## tetragonal In4PS3 [I4/mmm, no. 139]
anisotropic Eliashberg theory in PBEsol results
superconducting temperature by anisotropic Eliashberg theory: 4.7 K

## Ca2InN [Cmcm]
anisotropic Eliashberg theory in PBEsol results
superconducting temperature by anisotropic Eliashberg theory: 2.3 K
measured: superconducting temperature 0.6 K (from the heat capacity's jump, on a polycrystal)

## CuSe2 [Pa-3]
anisotropic Eliashberg theory in PBEsol results
superconducting temperature by anisotropic Eliashberg theory: 3.1 K
measured: superconducting temperature 2.4 K (pyrite, synthesized under high pressure)